First-principles data

Task: estimate the r²SCAN result for the (111) surface of tetragonal AlRu4TiScSi in P4/mmm.
Answer: surface energy 2.37 J/m^2

Q: What does r2SCAN+rVV10 give for tetragonal SnCaN2 in I-42d?
A: The net magnetic moment μ is 0.00 Bohr magnetons per atom.

Task: estimate the r2SCAN, from the Fermi surface result for B2 CoAl in Pm-3m.
Answer: average Drude plasma frequency 4.28 eV

Task: estimate the r²SCAN result for tetragonal Ta8SbSe in P4.
Answer: volume 18.8 Å³ per atom

Task: estimate the r²SCAN result for Cd2Al2S5 in P-3m1.
Answer: G 20 GPa and E 49 GPa

Q: What does r2SCAN+rVV10 give for the (111) surface of orthorhombic SrRb2F4 in Pbam?
A: The surface energy is 0.46 J/m^2.

Q: What does G0W0 with the Bethe-Salpeter equation (from r2SCAN) give for monoclinic CsH3SSe in Cm?
A: The theoretical optical energy gap from BSE on top of G0W0 is 4.37 eV, the lowest direct excitonic transition energy from G₀W₀ and the Bethe–Salpeter equation is 4.39 eV and the theoretical exciton binding energy included in the optical gap is 1.17 eV.

Task: estimate the r2SCAN, averaged at 300 K, over all directions result for tetragonal BeAg2SiSe4 in I-4.
Answer: average effective mass of holes 1.07 m0

Q: What does r2SCAN+rVV10 give for the (10-10) surface of Ti2SiC in P63/mmc?
A: The work function Φ is 4.17 eV.

Task: estimate the HSE06 result for tetragonal Ga3CuP2Se2 in P-4m2.
Answer: volume 21.2 Å³ per atom

Q: What does r²SCAN give for a neutral vacancy on the O sublattice (VO) in orthorhombic Al12La11O35 in Amm2 (oxygen chemical potential at its upper limit)?
A: The defect formation energy is -0.66 eV.

Task: estimate the r2SCAN+rVV10 result for tetradymite-type Sb2Te2Se.
Answer: volume 31.2 Å³ per atom
As measured, it has a volume of 30.32 Å³/atom (302 K, diffraction).

Task: estimate the r2SCAN+rVV10 result for the (001) surface of CdS2 in P-421m.
Answer: surface energy 0.30 J/m^2

Q: What does r²SCAN give for the (120) surface of wurtzite-derived WZn3N4?
A: The surface energy is 1.07 J/m^2.

Task: estimate the r²SCAN result for hexagonal Fe6GeAs in P-6m2.
Answer: bulk modulus K 138 GPa

Task: estimate the r²SCAN result for cubic SnNbCo2 in Fm-3m.
Answer: density 9.36 g cm⁻³, formation energy with respect to competing phases 95 meV/atom, cohesion energy 4.92 eV per atom and electronic DOS g(E_F) 0.35 per eV per atom
Measurements on SnNbCo2 (Fm-3m) find a density of 9.43 g/cm³ (AlCu2Mn type, X-ray density).

Q: What does r²SCAN give for the (111) surface of monoclinic Sc4CaO6 in C2/m?
A: The work function Φ is 2.80 eV.

Task: estimate the HSE06 result for trigonal Nb2LiRbO4 in P-3m1.
Answer: theoretical energy gap 1.68 eV

Task: estimate the HSE06 result for monoclinic Ti12O25 in Cm.
Answer: theoretical energy gap 3.90 eV

Task: estimate the r²SCAN result for orthorhombic OsPdO4 in Cmmm.
Answer: maximum local magnetic moment 0.35 μ_B, magnetic polarization J 0.00 T, magnitude of the spin polarization at the Fermi level 0.00 % and energy gain of the FM state over the most stable alternative spin configuration -9 meV per magnetic atom

Task: estimate the r²SCAN result for PtMoN2 in P-6m2.
Answer: density 11.45 g cm⁻³, cohesion energy 5.46 eV per atom and electronic DOS g(E_F) 0.675 per eV per atom

Task: estimate the r2SCAN+rVV10 result for monoclinic LiB2N2 in Cm.
Answer: density 2.12 g cm⁻³, cohesion energy 5.86 eV per atom and electronic DOS g(E_F) 0.014 per eV per atom

Q: What does band alignment in G0W0 (on r2SCAN's bands) give for the (001) surface of monoclinic WVBiO7 in P21?
A: The G₀W₀ ionisation potential (IP) is 9.73 eV and the G0W0 electron affinity of the most stable surface is 6.79 eV.

Task: estimate the r²SCAN result for the (0001) surface of hexagonal Ir3Ni in P63/mmc.
Answer: work function Φ 5.39 eV